We ran r2SCAN on a (10-17) slab of Mg2GaSbO6 in R3, No. 146 (remark: may be polar) and found that its surface energy is 1.37 J/m².
When Ni3RuSi4 in Pm is calculated with r2SCAN, the formation energy is -0.53 eV per atom.
We ran r2SCAN on Cu3InTe4 in P-4m2, No. 115 and found that its shear modulus is 15 GPa and its Young's modulus is 41 GPa.
We ran HSE06 on ordered Mg0.4Zn0.6Se0.2S0.8 in I-4m2, No. 119 and found that its calculated least direct gap is 3.47 eV, its density is 3.46 g/cm³ and its energy above competing phases is 37 meV/atom.
We ran r2SCAN+rVV10 on InSiTe3 in P-31m and found that its magnetic moment is 0.00 μB per atom.
When zinc cyanamide in I-42d, No. 122 is calculated with MPB, on r2SCAN with the gap of HSE06, the least pitch of two waveguides at 1310 nm is 2005 nm.
We ran phonons at Γ and the response to a field (r2SCAN+rVV10) on PbSc2Te4 in C2/m, No. 12 and found that its static permittivity, as AMSET was given it is 28.3 and its polar phonon's effective energy is 19 meV.
When a (131) slab of Zn3In2Te6 in C2, No. 5 is calculated with r2SCAN+rVV10 (remark: may be polar), the surface energy is 0.52 J/m².
In the lab, FeSi2 (Cmce) shows a bulk modulus of 243.5 GPa. We ran r2SCAN on iron disilicide in Fm-3m, No. 225 and found that its bulk modulus is 150 GPa.
We ran HSE06 on Ca6ZrO8 in Fm-3m and found that its lattice thermal conductivity in its best direction at 300 K by the Boltzmann equation in HSE06 is 6.93 W/(m K).
We ran r2SCAN+rVV10 on ThTa2O7 in C2/m, No. 12 and found that its formation energy is -3.49 eV per atom.
We ran time-dependent LDA on GaCr4Se8 in F-43m, No. 216 and found that its main peak of electron energy loss by TDDFT is 19.2 eV.
When Mg4HgS5 in R3m is calculated with r2SCAN+rVV10, the lattice thermal conductivity in its best direction at 300 K by the Boltzmann equation in r2SCAN is 8.05 W/(m K) and the rise in the lattice thermal conductivity in r2SCAN with dispersion forces at 300 K with one isotope of each element is 3.4 %.
When Nb5N4 in I4/m, No. 87 is calculated with r2SCAN, the density is 8.28 g/cm³, the energy above competing phases is 115 meV/atom, the cohesive energy is 6.83 eV/atom and the states at Fermi level is 0.47 per eV per atom.
Experimentally, La2WO6 (Pmn21) has a volume of 15.04 Å³/atom (298 K, diffraction). When beta-La2WO6 in P212121, No. 19 is calculated with HSE06, the volume is 13.8 Å³ per atom.
We ran r2SCAN on LiTaTeO6 in P-31c (temperature: 300) and found that its lattice thermal conductivity in its best direction at 300 K by the Boltzmann equation in r2SCAN is 17.37 W/(m K), its mean lattice thermal conductivity with one isotope of each element at 300 K by the Boltzmann equation in r2SCAN is 12.74 W/(m K), its share of the heat-carrying phonons' scattering that is by four-phonon collisions at 300 K by the Boltzmann equation in r2SCAN is 3.7 %, its free path beyond which half of the heat is carried at 300 K by the Boltzmann equation in r2SCAN is 52.4 nm, its lattice thermal conductivity along a at 300 K by the Boltzmann equation in r2SCAN is 10.30 W/(m K) and its lattice thermal conductivity along b at 300 K by the Boltzmann equation in r2SCAN is 10.30 W/(m K).